- TiTaWRu3 in P3m1: r2SCAN+SOC volume 15 Å³ per atom
- monoclinic AlMg4Ir4B in No. 12: HSE06 volume 16 Å³ per atom
- cubic BiCs2Rb in No. 225: r2SCAN volume 51 Å³ per atom
- defect chalcopyrite In2CdTe4 in No. 82, external pressure of 3 GPa: r2SCAN volume 33 Å³ per atom [measured: In2CdTe4 (I-4) at ambient pressure: volume = 34.10 Å³/atom (diffraction)]
- rhombohedral ordered Cd0.2Zn0.8Se0.4Te0.6 in No. 160, -2% [1-100] uniaxial strain: PBEsol volume 27 Å³ per atom
- K3AlP2 in Ibam: r2SCAN volume 29 Å³ per atom [measured: K3AlP2 (P-1): volume = 29.67 Å³/atom (diffraction)]
- tetragonal TcCsRb2O4 in No. 82: r2SCAN volume 22 Å³ per atom
- trigonal PtSn2SSe5 in No. 156, external pressure of 4 GPa: rVV10 volume 23 Å³ per atom
- cubic BeO in No. 216: MS-B86bl volume 7 Å³ per atom [measured: BeO (P63mc): volume = 6.90 Å³/atom (diffraction)]
- tetragonal ZnBeSe2 in No. 122: HSE06 volume 20 Å³ per atom
- tetragonal CuAgCd in No. 107: SOGGA11 volume 18 Å³ per atom
- ScIn3Se6 in R3: r2SCAN volume 25 Å³ per atom